First-principles data

Q: What does GW (G0W0 from PBEsol) give for the yttrium lead tin oxide Y<sub>2</sub>PbSnO<sub>6</sub> [R-3] (fixed La<sub>2</sub>PbSnO<sub>6</sub> cell)?
A: The calculated energy band gap is 3.94 eV.

Q: What does LDA give for Be<sub>3</sub>CdS<sub>3</sub>Se [Pmm2] (uniaxial strain ∥ [100]: +3%, transverse dimensions constant)?
A: The strain energy is 6.865 meV/atom and the axial stress under uniaxial loading (tensile positive) is 4.288 GPa.

Q: What does rVV10 give for the V-Co compound V<sub>2</sub>Co [I4/mcm]?
A: The cell volume per atom is 12.8 Å^3/atom.

Task: estimate the r2SCAN+D4 result for ordered CaBr<sub>0.5</sub>Cl<sub>3.5</sub> [P1].
Answer: m<sub>h</sub>* (harmonic average over directions) 2.087 mₑ

Q: What does WC give for the Li-Ag-Sn compound Li<sub>2</sub>AgSn [F-43m]?
A: The calculated energy band gap is 0.00 eV.

Task: estimate the LDA result for B19 TiPt [Pmma] (remark: doubtful: it includes the strain energy of another functional's geometry).
Answer: formation energy from the elements -0.93 eV atom⁻¹

Task: estimate the MACE-MPA-0 (machine-learned potential) result for the scandium tungsten oxide ScWO<sub>4</sub> [Cmmm] (remark: doubtful: it relaxed to a cell whose proportions differ from the given one's by over 8%).
Answer: bulk modulus K 185 GPa

Task: estimate the evGW@r2SCAN result for ordered Sn<sub>0.5</sub>Ge<sub>0.5</sub>O<sub>2</sub> [Cmmm] ((001) biaxial strain, ε<sub>∥</sub> = +3%, ε<sub>⊥</sub> = 0).
Answer: calculated E<sub>g</sub>^dir 2.934 eV

Q: What does PBEsol give for VYOSe<sub>2</sub> [C2/m] (under an applied pressure of 2.5 GPa)?
A: The magnetization M is 0.40 μB/atom.

Q: What does PBEsol give for HfZr2TiO8 [P-42m] (+1% biaxial strain in the (100) plane)?
A: The lowest zone-center optical phonon frequency (negative if imaginary) is 109.5 cm-1, the average electronic part of the relative permittivity is 5.747 and the mean long-wavelength refractive index is 2.397.

Task: estimate the PBEsol result for the Y-Zn-In compound Y<sub>2</sub>Zn<sub>6</sub>In [P-3m1].
Answer: formation energy from the elements -0.32 eV atom⁻¹

Task: estimate the AM05 result for the zirconium molybdenum phosphide ZrMoP [P-62m].
Answer: cell volume per atom 15.5 Å^3/atom

Q: What does HSE06 give for TiTaS3Se [P3m1]?
A: The DOS within ~0.2 eV of E<sub>F</sub> is 0.306 states/eV per atom.

Task: estimate the r²SCAN result for bixbyite aluminum oxide [Ia-3] (remark: without LO-TO splitting).
Answer: highest-frequency Γ mode without LO–TO splitting 824 cm-1
Measurements on Al2O3 (corundum, R-3c) find a highest zone-centre phonon of 751 cm⁻¹ (ceramic, Raman backscattering).

Q: What does MACE-MPA-0 (machine-learned potential) give for Zn<sub>2</sub>Mg<sub>2</sub>OTe<sub>3</sub> [Cm]?
A: The cell volume per atom is 25.5 Å^3/atom.

Q: What does r²SCAN give for In2TaNbO8 [P2] (-1.5% biaxial strain in the (010) plane) (remark: without LO-TO splitting)?
A: The highest-frequency Γ mode without LO–TO splitting is 828 cm-1.

Task: estimate the HSE06 result for the Co-Cu compound CoCu<sub>5</sub> [P4/mmm] (remark: doubtful: the run may have ended in a false, metastable or unconverged electronic or spin state).
Answer: lowest zone-center optical phonon frequency (negative if imaginary) -134.2 cm-1

Task: estimate the BEEF-vdW result for TaNb2HfC4 [P3m1].
Answer: cell volume per atom 13.7 Å^3/atom

Task: estimate the PET-MAD-S 1.6 (machine-learned potential) result for the Sc-Au-Al compound ScAu<sub>3</sub>Al<sub>2</sub> [P4/mmm].
Answer: formation energy from the elements -0.51 eV atom⁻¹

Q: What does MACE-MPA-0 (machine-learned potential) give for the lanthanum rhodium selenide La<sub>2</sub>RhSe [R-3m]?
A: The bulk modulus K is 58 GPa.

Q: What does PBEsol give for ordered NiGa<sub>0.5</sub>Al<sub>0.5</sub> [P4/mmm]?
A: The bulk modulus K is 175 GPa.

Task: estimate the HISS result for the strontium tin selenide SrSn<sub>4</sub>Se<sub>5</sub> [Immm] (-2% uniaxial deformation along [010]).
Answer: calculated E<sub>g</sub>^dir 0.530 eV, strain energy 4.915 meV/atom and axial stress under uniaxial loading (tensile positive) -2.925 GPa

Task: estimate the BLYP result for LiGaSTe [Cc].
Answer: CBM effective mass 0.29 mₑ

Q: What does PBEsol give for CaLa2GeO [P4/mmm]?
A: The calculated energy band gap is 0.00 eV.

Task: estimate the rVV10 result for ordered GaTe<sub>0.5</sub>S<sub>0.5</sub> [P6<sub>3</sub>mc] (under an applied pressure of 3 GPa).
Answer: cell volume per atom 25.0 Å^3/atom

Q: What does TASK give for CdMg<sub>2</sub>Se<sub>2</sub>Te [Cmc2<sub>1</sub>]?
A: The m<sub>h</sub>* (harmonic average over directions) is 0.702 mₑ.

Q: What does PBEsol give for ordered AlAs<sub>0.25</sub>Sb<sub>0.75</sub> [P3m1] (+1.5% uniaxial deformation along [0001]) (remark: without LO-TO splitting)?
A: The highest-frequency Γ mode without LO–TO splitting is 345 cm-1.

Task: estimate the DD-RSH-CAM result for LaAlF6 [Fm-3m].
Answer: calculated energy band gap 14.08 eV

Task: estimate the BEEF-vdW result for ordered InP<sub>0.25</sub>As<sub>0.75</sub> [P3m1].
Answer: lowest zone-center optical phonon frequency (negative if imaginary) 32.19 cm-1

Q: What does PBEsol give for tungsten triselenide (WSe<sub>3</sub>) [Im-3] ((001) plane strained biaxially by -2%)?
A: The cell volume per atom is 21.0 Å^3/atom.

Q: What does r2SCANh give for the silver rhodium sulfide AgRhS<sub>2</sub> [P-3m1] (fixed NaRhS<sub>2</sub> cell)?
A: The calculated E<sub>g</sub>^dir is 1.256 eV.

Task: estimate the LDA result for the Au-In compound Au<sub>3</sub>In [P4/mmm].
Answer: DOS within ~0.2 eV of E<sub>F</sub> 0.386 states/eV per atom and average band velocity magnitude at E<sub>F</sub> 9.650 10⁵ m/s